DFT results

When HgI [I4/mmm] (-3% biaxial strain in the (001) plane) is calculated with HSE06+D3, the strain perpendicular to the (001) plane is 0.547 %.

We ran rev-vdW-DF2 on α-SnSe and found that its volume per atom is 27.4 Å³/atom. Experiment gives SnSe (Fm-3m) a volume of 27.27 Å³/atom (diffraction).

We ran HSE06 on In2CS [I-42d] and found that its onset of the high-absorption region (α ≥ 10/μm) is 3.104 eV, its optical reflectivity at a wavelength of 589 nm is 21.29 %, its refractive index at 589 nm is 2.704, its extinction coefficient k at 589 nm is 0.143, its refractive index at 193 nm is 2.218 and its extinction coefficient k at 193 nm is 2.163.

We ran GGA-PBEsol on potassium barium phosphide (KBaP) [F-43m] and found that its lowest zone-centre optic mode frequency (negative when imaginary) is 115.8 cm^-1 and its birefringence Δn (ne − no) is 0.000.

We ran r2SCAN+rVV10 on ordered HfPtSe2.5Te1.5 [Pm] and found that its theoretical VBM–CBM gap is 0.00 eV.

When C7Cl5N [Pc] is calculated with LDA (remark: doubtful), the CBM effective mass is 3.02 mₑ.

When intermetallic La4RhAg3 [Pmm2] is calculated with HSE06, the average DOS within approximately ±0.2 eV of the Fermi level is 0.640 states/eV per atom.

When ordered Sr0.5Ca0.5Y2O4 [Amm2] is calculated with GGA-PBEsol, the ΔEf is -3.44 eV atom⁻¹.

We ran HSE06 on rubidium praseodymium selenide (RbPrSe2) [R-3m] (at 0.5 GPa) and found that its theoretical VBM–CBM gap is 0.00 eV.

When copper tin chloride (CuSnCl3) [Pm] is calculated with SevenNet-l3i5 (machine-learned potential) (remark: doubtful), the volume per atom is 29.7 Å³/atom.

When molybdenum vanadium rhenium sulfide (Mo2VReS8) [Imm2] (-1.2% (010) biaxial strain) is calculated with r2SCAN+rVV10, the theoretical VBM–CBM gap is 0.82 eV.

We ran GGA-PBEsol on strontium manganese iron oxide (Sr3MnFeO7) [Cmmm] and found that its theoretical VBM–CBM gap is 0.00 eV.

When niobium fluoride (NbF5) [P4/n] is calculated with r2SCAN+D3(BJ) (remark: doubtful), the CBM effective mass is 3.01 mₑ.

When C4H5N3O2 [P1] (at 4 GPa) is calculated with sX-LDA, the theoretical VBM–CBM gap is 2.42 eV.

When Y5ScIr3Pd3 [Imm2] is calculated with HSE06 (remark: doubtful: it includes the strain energy of another functional's geometry), the ΔEf is -1.03 eV atom⁻¹.

We ran vdW-DF2 on InAuS [R-3m] and found that its theoretical VBM–CBM gap is 0.00 eV.